First-principles data

AlIn$_{5}$P$_{6}$ [R3] was studied in DFT (PBEsol), where its atomic volume equals 24 Å3/atom.

Y2B [R-3m] was studied in r2SCAN meta-GGA, where its atomic volume equals 27 Å3/atom.

Pt5Cu [P-62m] was studied in r2SCAN meta-GGA, where its atomic volume equals 15 Å3/atom.

Within HSE06+D3(BJ), In$_{3}$Te$_{4}$ [R-3m] (under biaxial strain of -0.5% in the (0001) plane) is found to have an atomic volume of 29 Å3/atom.

tetragonal KRb2F3 (potassium rubidium fluoride) [I4/mmm] was studied in SevenNet-l3i5 (machine-learned potential), where its atomic volume equals 30 Å3/atom.

Within r²SCAN+D3(BJ), 1T-tin disulfide (ε_[11-20] = +1.6%, uniaxial) is found to have an atomic volume of 23 Å3/atom.

zincblende mercury sulfide was studied in DFT (PBEsol), where its atomic volume equals 26 Å3/atom. Experiment gives HgS (F-43m) a volume of 25.05 Å³/atom (diffraction).

Cd$_{2}$F$_{6}$Zn [P-3m1] was studied in PET-MAD-S 1.6 (machine-learned potential), where its atomic volume equals 11 Å3/atom.